crystal & symmetry & system & theory & remark & net magnetic moment μ [μB per atom] & experimental value \\
\hline
Ba2CrMnO6 & P-3m1 & +2% biaxial strain in the (0001) plane & PW91 & - & 0.36 & - \\
trigonal MgCr2Si2O8 & P-3c1 & - & PBE+U & - & 0.46 & - \\
orthorhombic Fe3CoB4 & Imm2 & - & AM05 & - & 0.53 & - \\
ilmenite-type MnSnO3 & R-3 & +1.5% (0001) biaxial strain & DFT-PBEsol & - & 0.00 & - \\
orthorhombic MnPd2 & Pnma & - & LAK & - & 0.00 & - \\
cubic MgCr4O8 & F-43m & ferromagnetic & AM05 & - & 0.77 & - \\
monoclinic CoPt7Ni6 & C2/m & ε_[001] = +1.5%, uniaxial & DFT (LDA) & doubtful & 0.47 & - \\
tetragonal Lu5Ni2Bi & I4/mcm & - & DFT-PBE & - & 0.00 & - \\
hexagonal CeZn5 & P6/mmm & +2.4% (11-20) biaxial strain & DFT-r2SCAN & - & 0.17 & - \\
cubic CoRu & Pm-3m & fixed CoFe cell & RPBE & - & 0.84 & - \\
VWSSe3 & P3m1 & - & DFT (LDA) & - & 0.09 & - \\
rhombohedral FeCl2 & R-3m & +1.5% (0001) biaxial strain & LDA (VWN) & - & 1.33 & unstrained FeCl2 (R-3m): saturation moment per atom 1.467 μB (single crystal, in a saturating field, 4.2 K, saturation magnetisation above the metamagnetic transition) \\